Lattice constant c, by material and method

CsDyS2 (R-3m): calculated: PBEsol 23.75 Å | experiment: 24.008 Å
BaTiSi3O9 (P-6c2): calculated: HSE06 9.786 Å; PBE0 9.784 Å; r2SCAN 9.797 Å | experiment: 9.76 Å (benitoite); 9.757 Å (benitoite); 9.795 Å (benitoite)
stillwellite-type SrBPO5: calculated: HSE06 6.831 Å | experiment: 6.816 Å (trigonal); 6.87 Å (diffraction)
Sr6GaN5 (P63/mcm): calculated: PBE 13.07 Å; PBEsol 12.9 Å; r2SCAN 12.99 Å | experiment: 13 Å (173 K, diffraction)
CuAl2 (I4/mmm): calculated: r2SCAN 11.13 Å; PBE 11.5 Å; PBE+D3(BJ) 11.19 Å | experiment: 5.8 Å (θ')
T2-phase Ta5B2Ge: calculated: r2SCAN 11.61 Å | experiment: 11.578 Å
BaAuAs (P63/mmc): calculated: r2SCAN 9.126 Å; PBEsol 9.005 Å | experiment: 9.027 Å (diffraction)
Al5C3N (P63mc): calculated: PBEsol 21.71 Å; r2SCAN 21.68 Å | experiment: 21.67 Å (X-ray diffraction); 21.59 Å (hexagonal); 21.55 Å (E9_4)
CaCuO2 (P4/mmm): calculated: r2SCAN 3.164 Å; PBEsol 3.15 Å; LDA 3.097 Å | experiment: 3.16 Å (tetragonal); 3.177 Å (powder)
AgRhO2 (R-3m): calculated: r2SCAN 17.73 Å; PBEsol 18.56 Å | experiment: 18.591 Å (powder X-ray diffraction)
ScAlCO (R-3m): calculated: r2SCAN 30.11 Å; HSE06 30.03 Å | experiment: 30.116 Å (293 K, diffraction)
hexagonal Y2O2S (P-3m1): calculated: PBE 6.619 Å; r2SCAN 6.601 Å; PBEsol 6.535 Å | experiment: 6.596 Å; 6.56 Å (La2O3 type); 6.591 Å (hexagonal)